Simulation summary

We ran HSE06@PBE on a sheet of MoSeTe (+1.5% uniaxial strain in its plane, at right angles to a shortest lattice vector) (remark: doubtful) and found that its E_vac − E_CBM is 3.9 eV.
When GaAl2Sb2As [P3m1] is calculated with PBEsol+D3(BJ), the average volume per atom is 26 Å3/atom.
We ran SevenNet-0 (machine-learned potential) on gamma-Si3N4 and found that its total energy with respect to the P31c structure is 172.3 meV/atom.
We ran MACE-MPA-0 (machine-learned potential) on InB2P3 [Imm2] and found that its lowest optical-branch frequency at the BZ center (negative for an imaginary mode) is 96.92 cm-1.
When rock-salt AgCl ((110)-plane biaxial strain: +1.5%) is calculated with DFT (PBE) (remark: without LO-TO splitting), the highest-frequency Γ mode without LO–TO splitting is 101 cm-1. Measurements on unstrained AgCl (Fm-3m) find a highest zone-centre phonon of 105 cm⁻¹ (290 K, far-infrared reflection).
When Ti4S7Se [Pm] (on the lattice of Sn4S7Se) is calculated with PBE+D3(BJ), the calculated minimum direct energy gap is 0.544 eV.
We ran DFT-LDA on Sn3Si5 [Cmm2] (uniaxial strain ε = +1% along [100]) and found that its elastic strain energy is 0.812 meV/atom and its σ_uniaxial (tensile > 0) is 1.088 GPa.
We ran HSE06 hybrid DFT on a freestanding sheet of MoWS4 (in-plane strain: +1%, biaxial) and found that its E_vac − E_CBM is 4.3 eV.
We ran r2SCAN meta-GGA on SiGe5N8 [Cc] (-2.4% biaxial strain in (001), no Poisson relaxation) and found that its conduction-band effective mass is 0.32 mₑ.
When Al2NP [P-6m2] is calculated with MACE-MPA-0+D3(BJ) (machine-learned potential) (remark: doubtful: it relaxed to a cell whose proportions differ from the given one's by over 8%), the lowest optical-branch frequency at the BZ center (negative for an imaginary mode) is -269.6 cm-1.
When TiRbSSe [Pmm2] is calculated with DFT (PBEsol), the net magnetic moment μ is 0.3 μB per atom.
When CrMo6WN8 [Pm] ((001)-plane biaxial strain: -1%) is calculated with DFT-LDA, the longest N bond length in the first coordination shell is 2.201 angstrom and the lattice strain perpendicular to the (001) planes is 0.564 %.
When ZrTaGe2 [Pmm2] (on the lattice of TiTaGe2) is calculated with DFT (PBE), the DOS within ~0.2 eV of E_F is 0.447 states/eV per atom and the mean Fermi velocity ⟨v_F⟩ is 5.883 10⁵ m/s.
When Cu7NaO4 [C2/m] is calculated with DFT (PBEsol), the B_0 is 98 GPa.
When CrInO3 [R3c] ((11-20)-plane biaxial strain: -1%) is calculated with PET-OMat-S (machine-learned potential), the average volume per atom is 11 Å3/atom.
When Ta2O5 [C2/m] is calculated with r2SCAN meta-GGA (remark: doubtful: it includes the strain energy of another functional's geometry), the formation energy per atom is -3.1 eV/atom. In experiments on Ta2O5 (phase not stated), the formation enthalpy is -2100 kJ/mol (298 K).
We ran vdW-DF-C09 on Ga4Tl4SSe7 [Pm] ((001)-plane biaxial strain: +3%) and found that its elastic strain energy is 10.57 meV/atom and its avg. in-plane stress (+ = tension) is 1.922 GPa.
We ran revPBE on Zn2HfPbO6 [R3] (remark: doubtful) and found that its harmonic average of the effective mass of holes over crystal directions is 3.186 mₑ.
When CoCrAs [P4/nmm] ((001)-plane biaxial strain: +4.5%) is calculated with DFT-LDA, the average volume per atom is 13 Å3/atom.
We ran DFT (PBE) on Cr2Nb3N5 [C2/m] ((100)-plane biaxial strain: +1.2%) and found that its net magnetic moment μ is 0.5 μB per atom.
When ZrV5CN5 [P3m1] is calculated with DFT (PBE), the calculated bandgap is 0.0 eV.
We ran DFT-LDA on Ge7Sn [P3m1] (+3% biaxial strain in the (0001) plane, other dimensions held) and found that its elastic strain energy is 20.04 meV/atom and its avg. in-plane stress (+ = tension) is 4.287 GPa.
We ran DFT (PBE) on chalcopyrite InAgSe2 [I-42d] and found that its lowest optical-branch frequency at the BZ center (negative for an imaginary mode) is 29.05 cm-1.
We ran r2SCAN meta-GGA on Al4Ni3Pt [P4/mmm] ((001)-plane biaxial strain: +2.4%) and found that its electronic density of states at the Fermi level N(E_F) is 0.382 states/eV per atom.
We ran r2SCAN meta-GGA on Sc3BN4 [Pm] (at 3 GPa) and found that its harmonic average of the effective mass of holes over crystal directions is 0.973 mₑ.
When Ti2SrBaO6 [Imm2] (+1.5% biaxial strain in (001), no Poisson relaxation) is calculated with MACE-MPA-0 (machine-learned potential), the elastic strain energy is 6.101 meV/atom and the avg. in-plane stress (+ = tension) is 4.846 GPa.
We ran MACE-MPA-0 (machine-learned potential) on CoRe6Mo [P-6m2] ((11-20)-plane biaxial strain: +3%) and found that its average volume per atom is 15 Å3/atom.
We ran DFT-LDA on Pt4GeSi3 [Pm] (uniaxially strained by +2% along [100], zero transverse strain) and found that its DOS within ~0.2 eV of E_F is 0.240 states/eV per atom, its elastic strain energy is 4.897 meV/atom and its σ_uniaxial (tensile > 0) is 4.925 GPa.
When L12 SnPd3 [Pm-3m] (uniaxial strain ε = -0.5% along [111]) is calculated with MACE-MPA-0+D3(BJ) (machine-learned potential), the elastic strain energy is 0.261 meV/atom and the σ_uniaxial (tensile > 0) is -1.044 GPa.
When Pd5Co2Pt [Pm] is calculated with MACE-MPA-0 (machine-learned potential), the Voigt–Reuss–Hill shear modulus is 67.45 GPa and the modulus of elasticity (Hill average) is 179.7 GPa.
When LaCa2CP [P4mm] is calculated with DFT (PBEsol), the formation energy per atom is -0.4 eV/atom.
We ran DFT-LDA on Th2P2SeS [P2_1/m] (at 3 GPa) and found that its DOS within ~0.4 eV of E_F is 0.276 states/eV per atom.